Pb2ZrTiO6 (space group No. 25), external pressure of 10 GPa
functional: PET-OMat-S (machine-learned potential)
volume: 13.1 Å³ per atom

Sn2GePb (space group No. 25)
functional: SevenNet-0 (machine-learned potential)
volume: 35.4 Å³ per atom

Pb4Zn2SeTe5 (space group No. 6), uniaxial strain ε = -1% along [100]
functional: PBE
volume: 34.4 Å³ per atom

SnO2 (space group P42/nmc)
functional: optB88-vdW
volume: 12.2 Å³ per atom
observed: SnO2 (P42/mnm): volume = 11.92 Å³/atom (diffraction)

ordered Ge0.3Si0.7 (space group No. 160), biaxial ε∥ = -1.5%, (0001) plane
functional: PET-OMat-S (machine-learned potential)
volume: 20.8 Å³ per atom

PdNiGe2 (space group P21/m), -1.5% uniaxial strain along [010]
functional: PET-OMat-S (machine-learned potential)
volume: 15.1 Å³ per atom

Pd4SiGe3 (space group Pm)
functional: PBE
volume: 16.2 Å³ per atom

PbCdH4 (space group No. 123)
functional: PET-OMAD-S (machine-learned potential)
volume: 12.1 Å³ per atom